Simulation summary

Crystal & Space group & Case & Theory & Remark & Result & lab value \\
\hline
RuNi4Ga5 & P4/mmm & (110) surface, 8.3 Å film & r2SCAN+rVV10 & - & work function Φ 4.89 eV & - \\
monoclinic Mo1 Re1 S3 Te1 & Pm & two-dimensional (2D) nanosheet, 5 layers & rVV10 & doubtful: the cells may differ in a second way, such as a distortion that only some of them made, so their differences needn't come from the stated change & average DOS within approximately ±0.2 eV of the Fermi level 0.651 states/eV per atom & - \\
antiferrodistortive SrTiO$_3$ & - & Si at the O position ($\mathrm{Si_{O}}$) (4-fold site), 1 in 24 & PBEsol+SOC & - & net magnetic moment of the simulation cell (spin only) 2 μB; highest spin magnetic moment among all atomic sites 0.453 μB; maximum absolute m$_{orb}$ over all atomic sites 0.001 μB & - \\
(110) tetragonal Ti-Fe-Ir compound Ti$_3$FeIr$_2$ surface & P4/mmm & 6.2 Å film & DFT (r2SCAN) & - & average nearest-neighbor distance ⟨d$_{NN}$⟩ 2.562 Å; film thickness measured between the outermost atomic centers 4.801 Å; minimum nearest-neighbour distance 2.452 Å & - \\
AgInSnSe4 & Imma & - & hybrid DFT (HSE06) & - & density 5.974 g cm⁻³; average nearest-neighbor distance ⟨d$_{NN}$⟩ 2.655 Å; unit cell dimension a 8.030 Å; b lattice parameter 8.025 Å; lattice parameter c 11.34 Å; Ag–neighbour distance averaged over the 4 closest atoms 2.637 Å & - \\
tetragonal ordered Mg$_{0.75}$Cd$_{0.125}$Zn$_{0.125}$S & P4/mmm & Bi at the S position ($\mathrm{Bi_{S}}$) (next to 6 Mg), 1 in 16 & MACE-MPA-0 (machine-learned potential) & - & substitutional energy 4.03 eV & - \\
monoclinic Ti-Mo-Bi compound Ti$_4$MoBi & C2/m & - & DFT (PBEsol) & - & average DOS within approximately ±0.4 eV of the Fermi level 0.894 states/eV per atom & - \\
orthorhombic nickel copper oxide (NiCu$_3$O$_6$) & Cmmm & Cl at the O position ($\mathrm{Cl_{O}}$) (4-fold site), 1 in 18 & r2SCAN+rVV10 & doubtful: it includes the strain energy of another functional's geometry & substitutional energy 1.03 eV & - \\
VOF2 & P21/c & N substituting for O, 1 in 8 & DFT (r2SCAN) & - & unit cell dimension a 5.265 Å; b lattice parameter 5.099 Å; lattice parameter c 7.430 Å; average distance from the dopant atom to the nearest neighboring atom 1.559 Å; relative change in volume per atom 1.076 % & - \\
CaPtGa5 & P4/mmm & - & optB86b-vdW & - & average DOS within approximately ±0.4 eV of the Fermi level 0.306 states/eV per atom & - \\
(10$\bar{1}$0) trigonal Au-In-Sn compound Au$_2$In$_6$Sn surface & P$\bar{3}$m1 & 16.1 Å film & DFT (r2SCAN) & doubtful & average DOS within approximately ±0.2 eV of the Fermi level 0.321 states/eV per atom & - \\
(001) orthorhombic Ba1 O4 S1 surface & Pnma & 3.6 Å film & MACE-MPA-0 (machine-learned potential) & - & specific surface energy 0.38 J m⁻² & - \\
In2Al3P2As3 & Imm2 & (100) surface, 4.1 Å film & DFT (PBEsol) & - & specific surface energy 0.61 J m⁻² & - \\
orthorhombic Cu2 Ge1 O4 & Fddd & - & DFT (r2SCAN) & not the ground state & highest spin magnetic moment among all atomic sites 0.669 μB & Cu2 Ge1 O4 (I41/amd): ordered moment = 0.89 μB (for Cu, 2 K, neutron powder diffraction) \\
(100) tetragonal Ag-Cu compound Ag$_4$Cu surface & I4/m & 9.5 Å film & vdW-DF-C09 & - & computed E$_g$ 0.00 eV & - \\
Y4Zn3Sn & R-3m & (10-10) surface, 4.4 Å film & HSEsol & - & computed E$_g$ 0.00 eV & - \\
hexagonal calcium palladium oxide (CaPdO$_3$) & P6$_3$22 & - & DFT (PBEsol) & - & average high-frequency dielectric constant 5.480; zero-frequency electronic refractive index (directional average) 2.341 & - \\
orthorhombic ordered CdS$_{0.875}$Se$_{0.125}$ & Pmm2 & neutral S on the Cd site ($\mathrm{S_{Cd}}$) (site 5 of 6), 32-atom cell & CAM-B3LYP & - & computed largest E$_g$ near the Fermi energy 4.258 eV; computed HOMO-LUMO gap 4.258 eV & - \\
trigonal C1 Hf1 N1 Nb1 & P3m1 & Mo at the Hf position ($\mathrm{Mo_{Hf}}$) (next to 6 N), 12.5% Mo & hybrid DFT (HSE06) & - & average DOS within approximately ±0.4 eV of the Fermi level 0.264 states/eV per atom & - \\
trigonal ordered W$_{0.5}$Mo$_{0.5}$Ru$_3$ & P$\bar{3}$m1 & - & DFT (r2SCAN) & - & mean atomic volume 14.0 Å³ per atom & - \\
tetragonal strontium nickel silver germanide (SrNiAgGe) & P4/nmm & (100) surface, 7.9 Å film & vdW-DF3-opt2 & - & average DOS within approximately ±0.2 eV of the Fermi level 0.520 states/eV per atom & - \\
orthorhombic lanthanum yttrium arsenide (LaY$_3$As$_4$) & Cmmm & neutral missing As atom ($\mathrm{V_{As}}$) (next to 2 La and 4 Y), 48-atom cell & DFT (r2SCAN) & - & average DOS within approximately ±0.4 eV of the Fermi level 0.167 states/eV per atom & - \\
VInF3 & C2/m & (110) surface, 11.1 Å film & HSEsol & - & highest spin magnetic moment among all atomic sites 2.022 μB & - \\
YIrPtSi2 & P4/nmm & (100) surface, 6.1 Å film & hybrid DFT (HSE06) & - & average DOS within approximately ±0.2 eV of the Fermi level 0.634 states/eV per atom & - \\